{"formula": "NbTi2Si2C5", "sg": "P3m1", "case": "Ga_Si (site 1 of 2), 1 out of 8", "xc": "HSE06 hybrid DFT", "substitution energy [eV]": 0.7}
{"formula": "CoPt2Al4", "sg": "R-3m", "case": "(0001) face, film 20.3 angstroms in thickness", "xc": "HSE06 hybrid DFT", "remark": "doubtful: it includes the strain energy of another functional's geometry", "surface energy [J/m2]": 1.5}
{"formula": "FrYPo2", "sg": "P6_3/mmc", "case": "I_Po, 25% I doping", "xc": "HSE06 hybrid DFT", "computed gap between filled and empty levels [eV]": 0.000}
{"formula": "U4SbPN4", "sg": "Cmmm", "xc": "SOGGA", "magnetic moment [μB/atom]": 0.6}
{"formula": "Ge2SeTe", "sg": "Pmc21", "case": "sheet, 3 layers", "xc": "DFT-LDA", "remark": "doubtful: the cells may differ in a second way, such as a distortion that only some of them made, so their differences needn't come from the stated change", "electron affinity [eV]": 4.3}
{"formula": "Fe3As", "sg": "P63/mmc", "case": "(0001) surface, 8.4 Å film", "xc": "HSE03", "computed band gap [eV]": 0.0}
{"formula": "Zr3Pd4P2As2", "sg": "I-42m", "xc": "DFT (PBEsol)", "volume [Å³/atom]": 19}
{"formula": "KAgReBr6", "sg": "P312", "xc": "r2SCAN meta-GGA", "electron effective mass [m_e]": 1.52}
{"formula": "Hf2Zr2S7Te", "sg": "Pm", "case": "Cl_S (site 3 of 7), 1 out of 14", "xc": "DFT-LDA", "density of states within about 0.4 eV of the Fermi level [states/eV per atom]": 0.284}
{"formula": "Co5IrCu2Al6", "sg": "Pm", "xc": "DFT (PBEsol)", "volume [Å³/atom]": 13}
{"formula": "Cu2ZnGeS2Se2", "sg": "Pmn2_1", "case": "(1 1 0) face, film 10.0 angstroms in thickness", "xc": "r2SCAN meta-GGA", "computed smallest direct gap [eV]": 1.276, "expt.": "Cu2ZnGeS2Se2 (alloy, I-4): band gap = 1.69 eV (film, external quantum efficiency edge)"}
{"formula": "Cu4GaP10", "sg": "R3m", "case": "neutral P vacancy (site 2 of 4), 30-atom cell, from the pure elements", "xc": "r2SCAN meta-GGA", "formation energy [eV]": 1.4}